First-principles data

ZrSi3C2Ge2 (Pm); LAK (remark: doubtful: it includes the strain energy of another functional's geometry); ΔHf 0.14 eV/atom
Cu2CoSnSe4 (Fmm2, no. 42), +1.5% [001] uniaxial strain; PBEsol; longest Sn–neighbour distance in the first coordination sphere 2.635 Å; avg. transverse strain εT -0.582 %
Mn3CuP2O9 (P-1, no. 2); PBE+U; mean atomic volume 12.2 Å3/atom
ScAlO3 (Cm, no. 8), -2.4% strain along the [100] axis, no transverse cell relaxation; r2SCAN (remark: doubtful); electron band mass 1.66 m0
Sn2Ge5Si5 (P3m1, no. 156); PET-OMat-S (machine-learned potential); lowest optical phonon frequency at Γ (imaginary shown as negative) 38.91 cm^-1
Pb2TiRuO6 (Pmm2, no. 25), (001) plane strained biaxially by +1.6%; r2SCAN; net magnetic moment μ 0.20 Bohr magnetons per atom
AuFeOTe (Cmme, no. 67), (001) plane strained biaxially by -0.75%; PBE; maximum spin magnetic moment on a single atom 3.140 Bohr magnetons; elastic strain energy 1.122 meV per atom; direction-averaged in-plane stress σip (positive for tension) -1.340 GPa
Mo2GeSi3 (Amm2); LAK (remark: doubtful); density of states N(E) averaged over approximately EF ± 0.2 eV 0.066 states/eV per atom
fcc Ru; PBE; bulk modulus B0 311 GPa; vs experiment: Ru (hcp, P63/mmc): bulk modulus 323.4 GPa (powder, 300 K, XRD compression curve to 151 GPa)
Sr2HfGeO6 (Fm-3m, no. 225), P = 5 GPa; LDA; bulk modulus B0 224 GPa
CaCl2 (Fm-3m, no. 225), +1.12% [110]/[001] shear strain; PBEsol; εs 9.8; vs experiment: unstrained CaCl2 (deformed rutile, Pnnm): static permittivity 10.5
Cu2CoSiS4 (I-42m), +1.6% biaxial strain in the (001) plane, other dimensions held; r2SCAN; mean nearest-neighbour distance 2.222 Å; min. S–1NN distance 2.169 Å; longest S–neighbour distance in the first coordination sphere 2.334 Å
MgZnO2 (Pmn2_1, no. 31), (001) plane strained biaxially by -0.8%; PBE; unit-cell parameter a 3.275 Å; lattice constant b 5.628 Å; cell parameter along the c axis 5.283 Å; calculated density 4.149 g/cm^3; mean nearest-neighbour distance 1.983 Å; min. Mg–1NN distance 1.978 Å
CsCdAs3O6 (R3); PBEsol; lowest optical phonon frequency at Γ (imaginary shown as negative) 47.86 cm^-1; mean high-frequency relative permittivity 3.740; direction-averaged n(0) 1.934; Δn (ne − no) 0.032
V2MoO8, isolated sheet, uniaxial strain of +1% parallel to the shortest primitive vector; LDA (remark: doubtful); ionization potential 8.69 eV
Hf2ZrTiO8 (P-42m, no. 111), (001) plane strained biaxially by +0.75%; PBEsol; out-of-plane strain normal to (001) -0.531 %
Ge2In2STe4 (R3m); rev-vdW-DF2; ΔHf -0.19 eV/atom
Bi2Te3, isolated sheet; LDA; theoretical minimum direct energy gap 1.242 eV
Mn2PCl (P3m1, no. 156), opposite spins on successive (0001) layers; TPSS; theoretical band-gap energy 0.00 eV
InAl4As4Sb (Imm2, no. 44), +1.2% [100] uniaxial strain; LDA; longest Al–neighbour distance in the first coordination sphere 2.617 Å; avg. transverse strain εT -0.326 %
PbCl2 (Fm-3m, no. 225); GW (G0W0 from LDA); theoretical minimum direct energy gap 5.580 eV; vs experiment: PbCl2 (orthorhombic, Pnma): band gap 4.86 eV (5 K, from n=1 and n=2 excitons, assumed hydrogenic, exciton series)
Ti3Ir3GeSi2 (P-6), +1% biaxial strain in the (0001) plane; PET-OMAD-S (machine-learned potential); elastic strain energy 3.730 meV per atom; direction-averaged in-plane stress σip (positive for tension) 3.832 GPa
HfZr2MoC2N2 (Cm, no. 8), (001) plane strained biaxially by +1.5%; r2SCAN; longest C–neighbour distance in the first coordination sphere 2.492 Å; out-of-plane strain normal to (001) -1.133 %
KSrFe4As4 (C2/m, no. 12); AM05; ΔHf -0.38 eV/atom